{"formula": "tetragonal Pb2Ca2SbBiSe", "sg": "I4mm", "xc": "DFT (r2SCAN)", "cell volume per atom [A^3/atom]": 34.2}
{"formula": "trigonal Pt2ZrSe6", "sg": "P-31m", "xc": "HSE06+D3(BJ)", "calculated direct band gap [eV]": 1.418}
{"formula": "4H-ZnS", "case": "(11-20) plane strained biaxially by +1%", "xc": "DFT (PBEsol)", "calculated direct band gap [eV]": 2.003, "experiment": "unstrained ZnS (4H, P63mc): band gap 3.85 eV"}
{"formula": "Rb4WO5", "sg": "I4", "xc": "SevenNet-l3i5 (machine-learned potential)", "remark": "without LO-TO splitting", "ω_max(Γ) [cm^-1]": 767}
{"formula": "SrCuGa", "sg": "P63/mmc", "xc": "PET-OMAD-S (machine-learned potential)", "G_Hill [GPa]": 15.07, "E_Hill [GPa]": 40.36, "elastic stiffness constant C11 [GPa]": 84.74, "elastic stiffness constant C12 [GPa]": 59.22, "elastic stiffness constant C13 [GPa]": 32.44, "elastic stiffness constant C33 [GPa]": 33.45}
{"formula": "orthorhombic Ru3Mn", "sg": "Pmmn", "xc": "TM", "calculated E_gap [eV]": 0.00}
{"formula": "monoclinic Al5AgW2Nb", "sg": "C2", "case": "(100) plane strained biaxially by -1%", "xc": "WC", "density of states N(E) averaged over approximately E_F ± 0.2 eV [states/eV per atom]": 0.557}
{"formula": "tetragonal La4O3", "sg": "I4/mmm", "case": "biaxially strained by +1% in the (001) plane, cell otherwise fixed", "xc": "hybrid DFT (HSE06)", "density of states N(E) averaged over approximately E_F ± 0.2 eV [states/eV per atom]": 0.490}
{"formula": "rhombohedral ZrPbSc2O6", "sg": "R3", "xc": "DFT (r2SCAN)", "directional harmonic mean hole mass ⟨1/m_h*⟩⁻¹ [m_e]": 6.620, "50th-percentile optical transition energy [eV]": 7.331}
{"formula": "orthorhombic CoPtFeMn", "sg": "Imm2", "case": "ε = -3.6% along [100], all other strain components zero", "xc": "DFT (r2SCAN)", "density of states N(E) averaged over approximately E_F ± 0.4 eV [states/eV per atom]": 0.913, "maximum site-projected spin moment [μB]": 3.270}
{"formula": "rhombohedral NiCdC2O6", "sg": "R-3", "xc": "hybrid DFT (HSE06)", "remark": "doubtful: it includes the strain energy of another functional's geometry", "ΔH_f [eV atom⁻¹]": -1.50}
{"formula": "trigonal Cd2SeTe", "sg": "P3m1", "case": "biaxially strained by +3% in the (11-20) plane, cell otherwise fixed", "xc": "hybrid DFT (HSE06)", "calculated direct band gap [eV]": 0.810, "ΔE vs. the undeformed cell [meV per atom]": 15.60, "average of the two in-plane principal stresses (tension taken as positive) [GPa]": 2.659}
{"formula": "tetragonal Pd2VGe", "sg": "I4/mmm", "xc": "PET-OMat-S (machine-learned potential)", "remark": "not the ground state", "lowest zone-centre optic mode frequency (negative when imaginary) [cm^-1]": 103.2}
{"formula": "cubic SnRh7", "sg": "Fm-3m", "xc": "DFT (PBEsol)", "cell volume per atom [A^3/atom]": 14.2}
{"formula": "BaSn2O3", "sg": "C2/c", "xc": "DFT (r2SCAN)", "ΔH_f [eV atom⁻¹]": -2.00}
{"formula": "tetragonal PdTi", "sg": "P4/mmm", "xc": "DFT (r2SCAN)", "density [g/cc]": 8.182, "mean distance to the closest neighbouring atom [angstrom]": 2.748, "mean distance between the palladium site and the 8 closest atoms [angstrom]": 2.748}
{"formula": "tetragonal Sn4CuPt3Ba2", "sg": "P-4m2", "case": "P = 1 GPa", "xc": "DFT (r2SCAN)", "unit cell dimension a [angstrom]": 4.732, "unit-cell parameter c [angstrom]": 10.64, "density [g/cc]": 9.750, "mean distance to the closest neighbouring atom [angstrom]": 2.864, "minimum first-shell coordination distance d_min of Ba [angstrom]": 3.519, "largest Ba–ligand distance in the first coordination shell [angstrom]": 4.046}
{"formula": "ScFe4Ga", "sg": "F-43m", "case": "spins tetrahedral", "xc": "DFT (r2SCAN)", "density of states N(E) averaged over approximately E_F ± 0.2 eV [states/eV per atom]": 0.922, "maximum site-projected spin moment [μB]": 2.227}
{"formula": "monoclinic Ni5Co", "sg": "P2/m", "case": "biaxially strained by +1.5% in the (100) plane, cell otherwise fixed", "xc": "SOGGA11", "total magnetic moment per atom [μB/atom]": 0.83}
{"formula": "monoclinic Au5Ge", "sg": "C2/m", "xc": "PET-MAD-S 1.6 (machine-learned potential)", "remark": "doubtful", "ΔH_f [eV atom⁻¹]": 0.10}
{"formula": "trigonal Zn5Cd3S6Te2", "sg": "P3m1", "case": "(0001) plane strained biaxially by -1.6%", "xc": "DFT (PBEsol)", "ΔE vs. the undeformed cell [meV per atom]": 4.269, "average of the two in-plane principal stresses (tension taken as positive) [GPa]": -1.863}
{"formula": "hexagonal ZrSSe", "sg": "P63mc", "xc": "hybrid DFT (HSE06)", "calculated E_gap [eV]": 1.42, "experiment": "ZrSSe (alloy, P-3m1): band gap 1.32 eV (optical absorption)"}
{"formula": "rhombohedral Al2Cu4Co", "sg": "R-3m", "xc": "SevenNet-0 (machine-learned potential)", "ΔH_f [eV atom⁻¹]": -0.12}
{"formula": "monoclinic InScS3", "sg": "P2/m", "xc": "DFT (PBEsol)", "cell volume per atom [A^3/atom]": 26.7}